Computed values

PET-OMat-S (machine-learned potential) gives ordered Sn2.5Ge0.5C2 (Imm2, No. 44) a bulk modulus K of 93 GPa.
DFT (r2SCAN) predicts that ordered AlP0.8As0.2 (I-4, No. 82) (+2.4% uniaxial strain along [001]) has an atomic volume of 21 Å3/atom.
DFT-PBEsol gives MgAl3 (Cmmm) (+3% biaxial strain in the (001) plane) an a-axis lattice constant of 5.990 Å, a b-axis lattice constant of 8.408 Å, a cell length c of 2.853 Å, a theoretical density of 2.433 g cm⁻³, an average distance from each atom to its closest neighbor of 2.853 Å and a minimum distance from Mg to its nearest neighbors of 2.853 Å.
DFT (r2SCAN) gives Li4Au2AlPb intermetallic (R3m, No. 160) a DOS near EF (about ±0.2 eV) of 0.276 states/eV per atom.
DFT (LDA) predicts that InAlSb2 (P3m1) (-1% biaxial strain in the (0001) plane) has an electron effective mass of 0.03 m₀.
DFT-PBE predicts that ordered In0.25Ga0.5Al0.25As (R3m, No. 160) (-1% uniaxial strain along [0001]) has an atomic volume of 25 Å3/atom.
PET-OMAD-S (machine-learned potential) gives ordered AgIn0.5Ga0.5Te2 (Ama2, No. 40) (+2% biaxial strain in the (001) plane) a strain energy per atom of 2.793 meV per atom and an average in-plane stress (tensile positive) of 0.667 GPa.
DFT-PBE gives ordered Si0.5Ge0.5O2 (Cmmm, No. 65) (+3% uniaxial strain along [001], other dimensions held) an average distance from each atom to its closest neighbor of 1.842 Å, a minimum distance from O to its nearest neighbors of 1.821 Å and a maximum distance from O to its first-shell neighbors of 1.955 Å.
DFT-PBEsol predicts that Bi1 Mn1 Pd1 Sb1 (P3m1, No. 156) (+1.5% biaxial strain in the (0001) plane) has a magnetic moment per atom of 0.0 μB/atom.
LAK gives ordered PbHf0.5Ti0.5O3 (R3m, No. 160) a formation energy from the elements of -2.8 eV per atom.
HSE06@PBE predicts that CdZnS2 (P3m1) (-2.4% uniaxial strain along [0001]) has a calculated lowest direct bandgap of 2.545 eV.
DFT (LDA) gives RuSe2 (Pa-3) a GH of 104.4 GPa, a VRH Young's modulus of 259.5 GPa, a second-order elastic constant C11 of 353.7 GPa, a second-order elastic constant C12 of 75.15 GPa and a second-order elastic constant C44 of 85.96 GPa.
DFT-PBE predicts that the strontium nickel rhenium oxide Sr2NiReO6 (Fm-3m, No. 225) has a theoretical density of 6.825 g cm⁻³, an average distance from each atom to its closest neighbor of 2.119 Å, an a-axis lattice constant of 7.949 Å and a mean distance between the nickel site and the 6 closest atoms of 2.042 Å.
PET-OMat-S (machine-learned potential) gives CuCo2InO4 (C2/m) (+1% biaxial strain in the (001) plane) a strain energy per atom of 1.990 meV per atom and an average in-plane stress (tensile positive) of 2.937 GPa.
DFT-PBE gives the lead zirconium tin oxide Pb3ZrSn2O9 (Pmm2, No. 25) (remark: doubtful) a hole conductivity effective mass (directional harmonic mean) of 1.734 m₀.
DFT-PBEsol predicts that a sheet of SnCuO2 (+4.5% uniaxial strain in its plane, at right angles to a shortest lattice vector) (remark: doubtful) has a DOS near EF (about ±0.2 eV) of 0.326 states/eV per atom.
DFT-PBEsol predicts that the potassium copper fluoride K2CuF4 (Fmmm, No. 69) (remark: not the ground state; doubtful) has a DOS near EF (about ±0.4 eV) of 0.316 states/eV per atom.
PBEsol+D3(BJ) gives NaLiTe2 (P63/mmc) (-1.5% biaxial strain in the (0001) plane) (remark: doubtful) a DOS near EF (about ±0.2 eV) of 0.079 states/eV per atom.
HSE06@PBE gives Ge1 Lu3 N3 O2 (Fmm2, No. 42) a calculated lowest direct bandgap of 3.952 eV.
DFT (r2SCAN) predicts that marcasite RuP2 has an electron effective mass of 0.68 m₀.
DFT (r2SCAN) predicts that Cd1 O1 Te2 Zn2 (Cm, No. 8) has a DOS near EF (about ±0.2 eV) of 0.040 states/eV per atom.
revPBE predicts that ordered NiGe0.25Si0.75 (R3, No. 146) has a formation energy from the elements of -0.3 eV per atom.
MACE-MPA-0 (machine-learned potential) gives Mn2SnMoO7 (Cm) (-2% biaxial strain in the (001) plane) (remark: doubtful: it relaxed to a cell whose proportions differ from the given one's by over 8%) an atomic volume of 15 Å3/atom.
PBEsol+D3 gives a sheet of CuSn3O4 (+3% uniaxial strain in its plane, at right angles to a shortest lattice vector) a magnetic moment per atom of 0.0 μB/atom.
DFT (r2SCAN) gives ZrTi3Re8 (P3m1) (+6.75% shear strain between [11-20] and [1-100]) a DOS near EF (about ±0.4 eV) of 0.917 states/eV per atom, a strain energy per atom of 14.75 meV per atom and a shear stress σs of 4.355 GPa.
PET-OMAD-S+D3(BJ) (machine-learned potential) gives ordered InTe0.5Se0.5 (R3m, No. 160) a bulk modulus K of 34 GPa.
r2SCAN+rVV10 gives Si7C9 (Pmm2) (at 0.5 GPa) a maximum distance from C to its first-shell neighbors of 1.715 Å and a ΔV/V0 of -1.344 %.
DFT (r2SCAN) predicts that a 2D form of rhenium telluride ReTe2 has a work function φ of 4.0 eV.
DFT-PBE predicts that a 2D form of niobium tungsten sulfide NbWS4 has a work function φ of 5.9 eV.
MACE-MPA-0 (machine-learned potential) predicts that ordered Zr0.25Ti0.75O2 (P2, No. 3) has an atomic volume of 11 Å3/atom.
revPBE+D3(BJ) gives the gallium sulfide Ga2S3 (R-3c, No. 167) an atomic volume of 18 Å3/atom. Experiment gives Ga2S3 (Cc) a volume of 21.34 Å³/atom (294 K, diffraction).
rSCAN gives the hafnium oxide HfO2 (P3121, No. 152) a calculated band gap Eg of 5.0 eV. In the lab, HfO2 (phase not stated) shows a band gap of 5.8 eV (approximate value).